DFT (LDA) run on cubic NiRu3Si8 (space group Pm-3m) finished: mean density of states in a window of roughly ±0.4 eV centred on E_F = 0.463 states/eV per atom
optB88-vdW run on rhombohedral Mg3Pb5S7Se (space group R3m), +1.6% biaxial (0001) strain at constant perpendicular cell length finished: calculated lowest direct band-gap energy E_dir = 0.912 eV
DFT-PBEsol run on tetragonal Fe2Pt3Ni3 (space group P4mm), -2% [001] uniaxial strain (remark: doubtful) finished: mean lateral strain ε_lat = 0.702 %
MACE-MPA-0 (machine-learned potential) run on NaPt2S3 (space group R-3m) finished: Hill-averaged shear modulus G_H = 12.69 GPa, Hill Young's modulus E_H = 34.48 GPa, second-order elastic constant C11 = 95.82 GPa, second-order elastic constant C12 = 37.61 GPa, second-order elastic constant C13 = 26.15 GPa, second-order elastic constant C33 = 38.48 GPa
DFT-r2SCAN run on rhombohedral CuYOS (space group R3m) finished: calculated band gap = 1.30 eV
PBE+D3(BJ) run on trigonal Ga8Se7S (space group P3m1), -3.6% biaxial (0001) strain at constant perpendicular cell length (remark: doubtful) finished: ΔE vs. the undeformed cell = 26.53 meV atom⁻¹
GFN1-xTB (tight binding) run on monoclinic Mo4SSe7 (space group Pm), +3% biaxial (001) strain at constant perpendicular cell length (remark: doubtful: it relaxed to a cell whose proportions differ from the given one's by over 8%) finished: calculated lowest direct band-gap energy E_dir = 0.834 eV
DFT-PBE run on calcite-type manganous carbonate finished: calculated lowest direct band-gap energy E_dir = 2.484 eV
DFT-PBEsol run on rhombohedral InAlSb2 (space group R-3m) finished: mean density of states in a window of roughly ±0.2 eV centred on E_F = 0.567 states/eV per atom, average Fermi velocity = 7.978 10⁵ m/s
DFT-PBE run on hexagonal KCo2Hg9 (space group P6/mmm), +2% [1-100] uniaxial strain finished: atomic volume = 25.3 Å³ per atom
DFT-r2SCAN run on NaCl-type stannous telluride, at 1 GPa finished: atomic volume = 31.4 Å³ per atom [measured: SnTe (Fm-3m) at ambient pressure: volume = 31.11 Å³/atom (diffraction)]
MACE-MPA-0 (machine-learned potential) run on trigonal In2B4N5As (space group P3m1) (remark: doubtful: it includes the strain energy of another functional's geometry) finished: ΔE_f = -0.23 eV/atom